Calculated properties

MACE-MPA-0 (machine-learned potential) predicts that Zr6C2O (P-31m) (remark: without LO-TO splitting) has a maximum zone-center phonon frequency (no LO-TO splitting) of 515 1/cm.
rev-vdW-DF2 predicts that rhombohedral AlSc₂YN₄ (R3m) (remark: doubtful: it includes the strain energy of another functional's geometry) has an enthalpy of formation of -1.85 eV per atom.
GGA-PBEsol gives YRuO3 (Pnma) an enthalpy of formation of -2.25 eV per atom.
PET-OMat-S (machine-learned potential) gives tetragonal Cs₂GeCl₅Br (I4mm) an enthalpy of formation of -1.55 eV per atom.
GGA-PBEsol gives monoclinic Sr₂Sb₂O₅ (C2/m) a shear modulus (VRH average) of 19.10 GPa, a Hill-averaged Young's modulus of 50.37 GPa, a ν_VRH of 0.319, a speed of sound (longitudinal, polycrystalline) of 3.684 km s⁻¹ and a transverse acoustic velocity v_T in polycrystalline form of 1.901 km s⁻¹.
BLYP gives trigonal IrLiTe₂ (P3̄m1) (remark: without LO-TO splitting) a maximum zone-center phonon frequency (no LO-TO splitting) of 194 1/cm.
PET-MAD-S 1.6 (machine-learned potential) gives In2GaAsSb2 (P-4m2) (at 8 GPa) a minimum optical phonon frequency ω_min at the Γ point (imaginary modes negative) of 21.67 1/cm.
r²SCAN0 gives galena (PbS) (Fm-3m) (+1% biaxial strain in the (111) plane) a theoretical band-gap energy of 1.54 eV. Experiment gives unstrained PbS (cubic, Fm-3m) a band gap of 0.41 eV (298 K).
Stillinger-Weber (force field) predicts that CdS (P63mc) (at 10 GPa) has an average volume per atom of 21.7 Å3/atom. In experiments on CdS (F-43m) at ambient pressure, the volume is 24.81 Å³/atom (diffraction).
SevenNet-l3i5 (machine-learned potential) predicts that antiperovskite PbSr₃O (Pm3̄m) has an average volume per atom of 28.5 Å3/atom. When it is measured, the volume is 27.32 Å³/atom (diffraction).
HSE06 gives rhombohedral Bi₂ScNaO₆ (R3) an enthalpy of formation of -1.77 eV per atom.
SOGGA gives rhombohedral GaInMg₃O₆ (R3m) (remark: doubtful) a hole eff. mass (directional harmonic avg.) of 2.158 m_e.
HISS gives orthorhombic NiGe₂ (Pnnm) a theoretical band-gap energy of 0.00 eV.
LDA gives monoclinic SnIn₂Ag (Cm) (remark: doubtful: it includes the strain energy of another functional's geometry) an enthalpy of formation of 0.05 eV per atom.
PET-MAD-S 1.6 (machine-learned potential) predicts that cubic Zn₄Si (Im3̄m) has an average volume per atom of 17.7 Å3/atom.
HSE06 gives V3MoSi2 (Cmmm) a theoretical band-gap energy of 0.00 eV.
r²SCAN gives cubic BiHgSrNa (F4̄3m) an enthalpy of formation of -0.72 eV per atom.
MACE-MPA-0 (machine-learned potential) predicts that tetragonal CoMnEuP₂ (I4̄m2) has a minimum optical phonon frequency ω_min at the Γ point (imaginary modes negative) of 112.3 1/cm.
LDA predicts that NbPt2Se3Te3 (P3m1) (remark: doubtful: it includes the strain energy of another functional's geometry) has an enthalpy of formation of -0.37 eV per atom.
PET-OMat-S (machine-learned potential) predicts that tetragonal ZnMgS₂ (P4̄m2) ((001) biaxial strain, ε = +2%) has an average volume per atom of 22.0 Å3/atom.
DD-r²SCANH predicts that K2Na2OSe (P4mm) has a theoretical band-gap energy of 4.15 eV.
SevenNet-l3i5 (machine-learned potential) gives tetragonal CuZrY₄ (P4/mmm) an elastic modulus C44 of 19.50 GPa, a ν_VRH of 0.360, a speed of sound (longitudinal, polycrystalline) of 3.900 km s⁻¹, a transverse acoustic velocity v_T in polycrystalline form of 1.823 km s⁻¹ and a Debye characteristic temperature from elastic data of 203.3 K.
rSCAN predicts that monoclinic IrCdRbBr₄Cl₂ (C2) ((100) biaxial strain, ε = +1.2%) has a theoretical minimum direct band gap of 2.277 eV.
GGA-PBEsol gives hexagonal CaO (P6₃/mmc) a theoretical minimum direct band gap of 3.417 eV. In the lab, CaO (phase not stated) shows a smallest direct gap of 6.88 eV (2 K, at X).
HSE06 predicts that tetragonal ZnZrSc (P4/nmm) has a minimum optical phonon frequency ω_min at the Γ point (imaginary modes negative) of 99.10 1/cm.
r²SCAN predicts that monoclinic ZnHg₂CdS₄ (Cm) (uniaxially strained by -1% along [100]) has an average volume per atom of 24.0 Å3/atom.
r²SCAN predicts that RhInSn (Ima2) has an enthalpy of formation of -0.38 eV per atom.
GGA-PBEsol gives tetragonal CuAu₄Ni (P4/mmm) an enthalpy of formation of 0.00 eV per atom.
r²SCAN gives orthorhombic Ga₂AlNAs₂ (Imm2) (uniaxially strained by +1.5% along [100]) a minimum optical phonon frequency ω_min at the Γ point (imaginary modes negative) of 74.36 1/cm.
r²SCAN+D3(BJ)-ATM+SOC predicts that triclinic Au₄V₃Nb₅ (P1) has a theoretical band-gap energy of 0.00 eV.
HSE06 predicts that tetragonal Ga₅As₃Sb₂ (I4̄m2) has a theoretical minimum direct band gap of 0.863 eV. In experiments on GaAs0.6Sb0.4 (alloy, F-43m), the band gap is 0.95 eV (298 K, E0 transition; flash-evaporated films and bulk samples, optical measurement).
r²SCAN predicts that orthorhombic Nb₂Ta₂AsP₃ (Pmm2) has a N(E) within ~0.2 eV of E_F of 0.104 states/eV per atom.